First-principles data

Crystal & Space group & System & expt. & Method & Remark & Result \\
\hline
SnGeSi2O8 & Cmm2 & neutral Si vacancy (site 2 of 2), 24-atom cell & - & HSE & - & computed widest gap near the Fermi level 2.735 eV; computed gap between filled and empty levels 0.000 eV; net spin moment of the cell 4 μB; largest spin moment on one atom 0.648 μB \\
double perovskite Sr2ZnMoO6 & #87 & - & a = 5.587, c = 7.986 Å (diffraction) & r²SCAN & - & lattice constant a 5.562 Å; lattice constant c 8.020 Å \\
tetragonal Si2CGe & #122 & - & - & HSE03 & - & computed smallest direct gap 0.987 eV \\
tetragonal Cs2MnHF5 & #107 & - & - & GGA-PBE & - & largest spin moment on one atom 2.970 μB; energy of mixing from Cs2MnF6 and Cs2MnH6 in the Fm-3m structure -25.45 meV/atom \\
C4Si & R-3m & neutral C-on-Si antisite, 70-atom cell, C-rich & - & GGA-PBE & doubtful: it includes the strain energy of another functional's geometry & defect formation energy 1.50 eV \\
tetragonal calcium chromate(VI) & #141 & - & - & B3LYP & - & computed band gap 3.94 eV \\
tetragonal ordered MnSe0.5Te0.5 & #99 & ultrathin sheet, 1 monolayer & - & rev-vdW-DF2 & doubtful & work function 4.22 eV \\
InGa2Al3Sb6 & P3m1 & Hg substituting for Ga (site 2 of 2), 1 in 6 & - & GGA-PBE & - & lattice constant a 4.459 Å; lattice constant c 21.84 Å; mean distance from the doped site to its 4 nearest neighbours 2.812 Å; change in volume per atom 0.442 % \\
ZnSiO3 & C2/m & - & ZnSiO3 (phase not stated): formation enthalpy = -1262 kJ/mol & GGA-PBE & doubtful: it includes the strain energy of another functional's geometry & energy of formation -1.99 eV per atom \\
SnSi3 & P-4m2 & As substituting for Si (next to 2 Si and 2 Sn), 1 in 24 & - & PET-OMat-S (machine-learned potential) & - & substitution energy 0.04 eV \\
orthorhombic TiNbCu4 & #38 & (110)-oriented surface, slab thickness = 3.8 Å & - & PET-OMAD-S (machine-learned potential) & - & surface energy 2.00 J/m² \\
In2GaAl3P6 & P31m & - & - & SevenNet-0 (machine-learned potential) & - & energy of formation -0.46 eV per atom \\
rhombohedral SnBiSbS4 & #160 & ultrathin sheet, 1 monolayer & - & rev-vdW-DF2 & - & energy of formation -0.41 eV per atom \\
monoclinic Ti2BC & #11 & - & - & DFT-LDA & - & density of states within about 0.2 eV of the Fermi level 0.418 states/eV per atom \\
trigonal HfSeTe & #156 & neutral Se-on-Te antisite, calculated in a cell of 27 atoms & - & PBE+D3(BJ) & - & mean outward shift of the defect site's first shell of neighbours -0.033 Å; largest shift of a host atom 0.037 Å \\
monoclinic SnSSe & #11 & ultrathin sheet, 1 monolayer & SnSSe (alloy, P-3m1): band gap = 1.59 eV (nanostructure, diffuse reflectance) & HSE06@PBE & - & computed band gap 1.61 eV \\